{"compound": "intermetallic Co2Sn", "space_group": "No. 194", "system": "at 10 GPa", "method": "DFT-PBEsol", "magnetic moment [μB/atom]": 0.3, "measured": "Co2Sn (P63/mmc) at ambient pressure: saturation moment per atom = 0.2667 μB (polycrystal, 10 K, magnetometry)"}
{"compound": "marcasite-type ruthenium diantimonide", "method": "DFT-r2SCAN", "theoretical smallest direct gap [eV]": 0.612, "measured": "smallest direct gap = 0.79 eV (orthorhombic marcasite-type, single crystal, along c, infrared reflectivity)"}
{"compound": "ordered W0.5Mo0.5Se0.5Te1.5", "system": "sheet", "method": "DFT-HSE06", "theoretical band gap [eV]": 1.6}
{"compound": "cesium neodymium telluride CsNdTe2", "space_group": "No. 166", "method": "WC", "remark": "not the ground state", "density of states within about 0.2 eV of the Fermi level [states/eV per atom]": 4.012, "mean Fermi velocity [10⁵ m/s]": 0.263, "spin polarisation near the Fermi level [%]": 100, "largest spin moment on one atom [μB]": 3.209}
{"compound": "copper magnesium oxide CuMgO2", "space_group": "No. 187", "method": "DFT (LDA)", "formation energy [eV/atom]": -1.8}
{"compound": "cobalt ruthenium silicide Co2RuSi", "space_group": "No. 225", "method": "DFT-PBEsol", "volume [Å³/atom]": 12}
{"compound": "GeGa2Te4", "space_group": "I-4m2", "method": "DFT-PBEsol", "volume [Å³/atom]": 27}
{"compound": "Pb2HfZrS6", "space_group": "Pmm2", "method": "PET-OMat-S (machine-learned potential)", "volume [Å³/atom]": 26}
{"compound": "bcc elemental lead", "method": "PET-OMAD-S (machine-learned potential)", "remark": "doubtful: the cell is unstable against strain in DFT", "elastic constant C11 [GPa]": 25.62, "elastic constant C12 [GPa]": 46.44, "elastic constant C44 [GPa]": 18.93}
{"compound": "Ge2CO6", "space_group": "No. 21", "method": "DFT-PBE", "remark": "doubtful", "hole mass (harmonic mean over directions) [m_e]": 3.394}
{"compound": "rocksalt scandium(III) nitride", "space_group": "No. 225", "system": "on the lattice of HfN", "method": "DFT-PBEsol", "bulk modulus [GPa]": 192, "measured": "ScN (Fm-3m): bulk modulus = 221 GPa (powder, synchrotron XRD in a diamond anvil cell to 53.9 GPa)"}
{"compound": "α-sodium tetrahydroaluminate", "system": "-3% biaxial strain in the (001) plane", "method": "DFT-PBE", "theoretical band gap [eV]": 4.5}
{"compound": "HfSiW2O10", "space_group": "No. 25", "method": "DFT-PBEsol", "volume [Å³/atom]": 12}
{"compound": "intermetallic Cu2CoAl", "space_group": "No. 156", "method": "PET-OMat-S (machine-learned potential)", "formation energy [eV/atom]": 0.0}
{"compound": "Ti3Ni3Ga2B", "space_group": "Amm2", "system": "+1% biaxial strain in the (001) plane", "method": "SevenNet-l3i5 (machine-learned potential)", "remark": "doubtful: it relaxed to a cell whose proportions differ from the given one's by over 8%", "volume [Å³/atom]": 13}
{"compound": "GeHg2SnO5", "space_group": "P3m1", "system": "at 4.5 GPa", "method": "r2SCAN+D3(BJ)", "density of states within about 0.2 eV of the Fermi level [states/eV per atom]": 0.158}
{"compound": "HfZrC2", "space_group": "P4/mmm", "system": "+1% uniaxial strain along [001]", "method": "SevenNet-0 (machine-learned potential)", "energy relative to the unstrained cell [meV/atom]": 1.891, "uniaxial stress, positive in tension [GPa]": 4.637}
{"compound": "titanium cobalt nickel silicide TiCoNiSi3", "space_group": "No. 160", "method": "revPBE", "density of states within about 0.2 eV of the Fermi level [states/eV per atom]": 0.461}
{"compound": "K2Co2O3F2", "space_group": "No. 8", "method": "PBE+U", "magnetic moment [μB/atom]": 0.0}
{"compound": "ordered Cd0.5Zn0.5S", "space_group": "No. 156", "system": "+3% biaxial strain in the (10-10) plane, other dimensions held", "method": "vdW-DF-C09", "hole mass (harmonic mean over directions) [m_e]": 0.401, "energy relative to the unstrained cell [meV/atom]": 18.31, "mean in-plane stress, positive in tension [GPa]": 4.108}
{"compound": "rocksalt vanadium(III) nitride", "space_group": "No. 225", "method": "DFT-r2SCAN", "formation energy [eV/atom]": -1.2, "measured": "formation enthalpy = -52 kcal/mol (298 K)"}
{"compound": "Pb5C3Ge2", "space_group": "No. 160", "method": "DFT-PBEsol", "density of states within about 0.2 eV of the Fermi level [states/eV per atom]": 0.279}
{"compound": "tungsten zirconium sulfide WZrS4", "space_group": "No. 187", "method": "GFN1-xTB (tight binding)", "remark": "doubtful: it relaxed to a cell whose proportions differ from the given one's by over 8%", "elastic constant C33 [GPa]": 78.67, "elastic constant C44 [GPa]": 9.02}
{"compound": "AsP", "system": "sheet", "method": "HSE06@PBE", "theoretical smallest direct gap [eV]": 1.337}